Compound	Symmetry	Case	Theory	Remark	Result	measured
RhF3	R-3c	-	BLYP	doubtful: it includes the strain energy of another functional's geometry	E_form -1.71 eV/atom	formation enthalpy = -143.6 kcal/mol (298 K)
NbC	F-43m, cubic	-	DFT-PBE	-	electronic density of states near the Fermi level (within about 0.2 eV) 0.501 states/eV per atom; mean Fermi speed 5.297 10⁵ m/s	-
LiPd2Mn	Fm-3m, cubic	bismuth-for-lithium substitution, 1/8 substitution	DFT (r2SCAN)	-	electronic density of states near the Fermi level (within about 0.4 eV) 0.302 states/eV per atom; spin polarization around the Fermi energy -9.17 %; largest local magnetic moment (spin contribution) 4.153 μB	-
Co3ScB2	P6/mmm, hexagonal	carbon-for-boron substitution, 25% C doping	DFT-PBEsol	-	electronic density of states near the Fermi level (within about 0.4 eV) 0.521 states/eV per atom	-
MoW2S6	Cm, monoclinic	free-standing 2D crystal, 2L	PBE+D3(BJ)	doubtful	electron affinity (EA) 3.97 eV	-
SnNbS4	P2/m, monoclinic	neutral sulfur self-interstitial, 24-atom simulation cell, with respect to the elemental phases	PBE+D3(BJ)	-	E_f 0.96 eV	-
WCu2S2Se2	P2, monoclinic	free-standing 2D crystal, layer count 1	PET-OMat-S+D3(BJ) (machine-learned potential)	-	E_form -0.22 eV/atom	-
Ge	-	-	DFT-PBEsol	-	electronic density of states near the Fermi level (within about 0.4 eV) 0.041 states/eV per atom	-
MoP	P-6m2	(11-20) surface, 11.2 Å film	PW91	-	WF 4.60 eV	-
C15 Ni2Hf	Fd-3m, cubic	-	vdW-DF-C09	-	atomic volume 13.2 Å³/atom	volume = 13.72 Å³/atom (diffraction)
BiSnSbTe4	R3m, rhombohedral	neutral antimony on the tin site, 28-atom simulation cell, with respect to the elemental phases	optB88-vdW	doubtful: it includes the strain energy of another functional's geometry	E_f 0.95 eV	-
ScIn6GaO12	R3	-	DFT-PBE	doubtful: it includes the strain energy of another functional's geometry	E_form -1.79 eV/atom	-
L12 AgAu3	Pm-3m	-	PW91	doubtful: it includes the strain energy of another functional's geometry	mixing energy relative to Au and Ag in the Fm-3m structure -46.69 meV atom⁻¹	-
B2 CuY	-	neutral copper on the yttrium site, 32 atoms per supercell	DFT-PBE	-	electronic density of states near the Fermi level (within about 0.4 eV) 0.726 states/eV per atom	-
BiSb3Te6	Cm, monoclinic	titanium-for-antimony substitution (site 2 of 3), 1/9 substitution	DFT (r2SCAN)	doubtful: it includes the strain energy of another functional's geometry	substitutional energy -1.50 eV	-
ordered In0.25Ga0.75Se0.25S0.75	P3m1, trigonal	bismuth-for-selenium substitution, 1/4 substitution	PBE+D3(BJ)	doubtful: the moment doesn't fit the electron count, so bands are partly filled on this k-mesh	net spin magnetisation per cell 0.556 μB; largest local magnetic moment (spin contribution) 0.168 μB	-